Simulation summary

Task: estimate the SCAN result for WTi2Si2C5 [R3m] (at a pressure of 10 GPa).
Answer: density of states within about 0.2 eV of the Fermi level 0.317 states/eV per atom

Q: What does DFT (LDA) give for BeTl2GeTe4 [I-42m] (ordered I-42m structure with 33% unlike-atom pairs)?
A: The density of states within about 0.4 eV of the Fermi level is 0.327 states/eV per atom.

Task: estimate the DFT (LDA) result for HfTiPtS6 (hafnium titanium platinum sulfide) [Cm].
Answer: hole mass (harmonic mean over directions) 0.996 m_e

Q: What does DFT-r2SCAN give for the Sc-Ru-Ir compound Sc4RuIr [I422] (at a pressure of 4 GPa)?
A: The elastic constant C33 is 220.6 GPa, the elastic constant C44 is 16.19 GPa, the Poisson's ratio (Hill average) is 0.377, the longitudinal speed of sound in a polycrystal is 4.913 km/s, the transverse speed of sound in a polycrystal is 2.185 km/s and the elastic Debye temperature is 273.8 K.

Q: What does DFT-r2SCAN give for the Pd-Al compound PdAl8 [I4/mmm]?
A: The volume is 15.5 Å³ per atom.

Q: What does MACE-MPA-0 (machine-learned potential) give for Hg3Zn3SSe5 [P3m1] (biaxially strained by +3.6% in the (0001) plane)?
A: The volume is 27.8 Å³ per atom.

Task: estimate the DFT-r2SCAN result for V2PdAuS4 (vanadium palladium gold sulfide) [P312] (-0.5% [0001] uniaxial strain).
Answer: volume 16.3 Å³ per atom

Task: estimate the WC result for Fe6CdSi (iron cadmium silicide) [R-3m] (moments aligned ferromagnetically).
Answer: density of states within about 0.2 eV of the Fermi level 0.895 states/eV per atom, spin polarisation near the Fermi level -40.54 % and largest spin moment on one atom 2.374 μB

Q: What does DD-r2SCANH give for C4H7BrINTe2 [Cc] (at a pressure of 9 GPa)?
A: The computed smallest direct gap is 2.458 eV.

When unstrained Nb3Ir (Pm-3n) is measured, the volume is 16.92 Å³/atom (diffraction).
Task: estimate the DFT-PBEsol result for Nb3Ir [Pm-3n] (+0.5% uniaxial strain along [111]).
Answer: volume 16.7 Å³ per atom

Q: What does r2SCAN0 give for Ag2CdSiSe3Te [Cm] (at a pressure of 0.5 GPa)?
A: The computed smallest direct gap is 2.144 eV.

Task: estimate the SevenNet-l3i5 (machine-learned potential) result for the Y-Pt-Pd compound Y2Pt3Pd3 [Pmmm].
Answer: bulk modulus 147 GPa